First-principles data

* LaBiAl2O6 (I-42m): AM05 calculated smallest valence-to-conduction band gap at the same k-point 2.476 eV
* proustite Ag3AsS3: DFT (PBE) calculated smallest valence-to-conduction band gap at the same k-point 1.567 eV [measured: smallest direct gap 2.17 eV (optical absorption)]
* 4H-SnS2: PBE0 calculated smallest valence-to-conduction band gap at the same k-point 2.950 eV [measured: SnS2 (CdI2 type (C6), P-3m1): smallest direct gap 2.88 eV (direct transition, optical absorption)]
* matlockite-type BaFCl (P4/nmm), at 2 GPa: DFT-LDA calculated smallest valence-to-conduction band gap at the same k-point 4.995 eV
* InGa2As3 (Imm2): PBE0 calculated smallest valence-to-conduction band gap at the same k-point 1.833 eV
* H4NBr (P-43m): HSE06 hybrid DFT calculated smallest valence-to-conduction band gap at the same k-point 5.520 eV
* wurtzite InP (P63mc), uniaxial [1-100] strain of -1.6%: HSE06@PBE calculated smallest valence-to-conduction band gap at the same k-point 1.373 eV [measured: InP (P63mc): band gap 1.42 eV (nanostructure, 300 K, photoluminescence)]
* NaGaF4 (Cmcm): HSE06@PBE calculated smallest valence-to-conduction band gap at the same k-point 7.995 eV
* SnGe2SiO8 (Cmmm), uniaxial [100] strain of -1.5%: HSE06@PBE calculated smallest valence-to-conduction band gap at the same k-point 3.763 eV
* SrCaAsI (Pmm2), fixed SrCaPI cell: HSE06+D3(BJ)+SOC calculated smallest valence-to-conduction band gap at the same k-point 1.738 eV
* Al3AsSb2 (I-4m2): DFT-LDA calculated smallest valence-to-conduction band gap at the same k-point 0.854 eV
* Ge4S3Se, 2D sheet: HSE06 hybrid DFT calculated smallest valence-to-conduction band gap at the same k-point 1.825 eV
* SbI3 (R-3), fixed AsI3 cell: GLLB-SC calculated smallest valence-to-conduction band gap at the same k-point 3.130 eV [measured: unstrained SbI3 (R-3): band gap 2.2 eV]
* hexagonal LaBr3 (P63/m): HSE06 hybrid DFT calculated smallest valence-to-conduction band gap at the same k-point 4.571 eV [measured: band gap 5.9 eV]
* LiSnNO (Pca21): PBE+D3(BJ) calculated smallest valence-to-conduction band gap at the same k-point 1.631 eV
* GaN (P63/mmc): DFT-LDA calculated smallest valence-to-conduction band gap at the same k-point 1.724 eV [measured: GaN (P63mc): band gap 3.39 eV (bulk)]
* SrPbO3 (Imma): PBE0@PBE calculated smallest valence-to-conduction band gap at the same k-point 1.554 eV [measured: SrPbO3 (Pnma): band gap 1.76 eV (optical)]
* cubic perovskite PbSnO3: B3LYP calculated smallest valence-to-conduction band gap at the same k-point 4.448 eV [measured: PbSnO3 (Fd-3m): band gap 2.8 eV (powder, UV-vis diffuse reflectance)]
* zinc-blende SiGe (F-43m): HSEsol calculated smallest valence-to-conduction band gap at the same k-point 2.083 eV
* LaBiIn2O6 (P-3m1): DFT (PBEsol) calculated smallest valence-to-conduction band gap at the same k-point 2.414 eV
* Pb2HfSnO6 (Pmm2): HSE06 hybrid DFT calculated smallest valence-to-conduction band gap at the same k-point 3.824 eV
* w-AlN: PBEsol0 calculated smallest valence-to-conduction band gap at the same k-point 6.340 eV [measured: band gap 5.9 eV (hexagonal, 293 K)]
* KCaCO3F (P-6m2), (0001) biaxial strain, ε = -2%: DFT (PBE) calculated smallest valence-to-conduction band gap at the same k-point 4.401 eV
* 2H-GaCuO2 (P63/mmc), at 3 GPa: BLYP calculated smallest valence-to-conduction band gap at the same k-point 1.661 eV [measured: GaCuO2 (Pna21) at ambient pressure: band gap 1.47 eV (powder, diffuse reflectance absorption edge)]